Calculated properties

Calculations on Pb3BrF5 (Pmn21) with PBE yield a magnetic moment of 0.00 μB/atom.

Calculations on ZrPtP (P63/mmc) with r2SCAN yield a magnetic moment of 0.00 μB/atom.

With r2SCAN, we obtain for CaIr2Zn2 (P4/nmm) a magnetic moment of 0.00 μB/atom.

With r2SCAN, we obtain for Ba2HgAs2 (Cmc21) a magnetic moment of 0.00 μB/atom.

In experiments on Co2MnGa (Fm-3m), the saturation moment per atom is 1.01 μB (L21, spontaneous magnetisation at 4.2 or 5 K). Calculations on Heusler Co2MnGa (Fm-3m) with r2SCAN yield a magnetic moment of 1.10 μB/atom.

With r2SCAN, we obtain for CuSi2N3 (Cmc21) a magnetic moment of 0.00 μB/atom.

With r2SCAN+rVV10, we obtain for Cs2RbTe2 (R-3m) a magnetic moment of 0.00 μB/atom.

Calculations on Na8P2Se (Immm) with r2SCAN yield a magnetic moment of 0.00 μB/atom.

Calculations on Th2VS5 (Pbam) with r2SCAN (remark: the magnetic order is undecided) yield a magnetic moment of 0.00 μB/atom.

With PBE, we obtain for CsNbCl6 (F-43m) a magnetic moment of 0.00 μB/atom.

With r2SCAN+rVV10, we obtain for SbAsTe2I2 (C2/m) a magnetic moment of 0.00 μB/atom.

With r2SCAN+U, we obtain for TlFeF4 (P4/mbm) a magnetic moment of 0.00 μB/atom.

With r2SCAN, we obtain for Li2(IO3)2(O2) (P1) a magnetic moment of 0.00 μB/atom.

With r2SCAN, we obtain for Na3Y3C2Cl4 (P-3m1) a magnetic moment of 0.00 μB/atom.

With r2SCAN+U, we obtain for ZnMn4Fe2O7 (C2/m) a magnetic moment of 0.00 μB/atom.

Calculations on Mg3CrN4 (I-42m) with r2SCAN yield a magnetic moment of 0.00 μB/atom.

With HSE06+D3, we obtain for BaSnF4 (P4/nmm) a magnetic moment of 0.00 μB/atom.

Calculations on NaCuNiF6 (R3) with r2SCAN+U yield a magnetic moment of 0.00 μB/atom.

Calculations on KSi2O3N (Ama2) with PBE yield a magnetic moment of 0.00 μB/atom.

Calculations on Fe3OCl6 (P-1) with r2SCAN+U+rVV10 yield a magnetic moment of 0.00 μB/atom.

With r2SCAN+U, we obtain for RbTlFe2O4 (R-3) a magnetic moment of 0.00 μB/atom.

Calculations on ScReC2 (P63/mmc) with PBE yield a magnetic moment of 0.00 μB/atom.

Calculations on K2Fe2O(AsO4)2 (Pnma) with r2SCAN+U yield a magnetic moment of 0.00 μB/atom.

In experiments on Mn2CoGe (F-43m), the saturation moment per atom is 0.7475 μB (polycrystal, 5 K, SQUID). With r2SCAN, we obtain for Mn2CoGe (Imm2) a magnetic moment of 0.00 μB/atom.